Simulation summary

DFT-PBEsol gives AlInCu₂O₄(112̄0) surface (No. 164) (4.6 Å thick film) an ionization potential of 4.54 eV.
Experimentally, TiO2 (P42/mnm) has an ionisation energy of 7.36 eV (single crystal, (001) face, photoelectron spectroscopy). DFT-PBE predicts that a (001)-oriented surface of titanium dioxide (TiO₂) (No. 62) (13.5 Å thick film) has an ionization potential of 6.63 eV.
HSEsol gives AlB₂N₃(100) surface (No. 44) (6.8 Å thick film) an ionization potential of 6.49 eV.
DFT-r2SCAN gives O3-sodium cobalt oxide(112̄0) surface (No. 166) (5.8 Å thick film) an ionization potential of 3.55 eV.
DFT (LDA) predicts that Ba₂K₅Sb₃(100) surface (No. 139) (11.6 Å thick film) has an ionization potential of 2.01 eV.
DFT (LDA) predicts that a 2D sheet of GaAl₅Te₂Se₄ (remark: doubtful) has an ionization potential of 5.89 eV.
DFT-HSE06 predicts that a 2D sheet of ordered Hf₀.₅Zr₀.₅S₂ has an ionization potential of 6.91 eV.
DFT-PBEsol predicts that TiHfSr₂O₆(100) surface (No. 87) (8.4 Å thick film) has an ionization potential of 6.16 eV.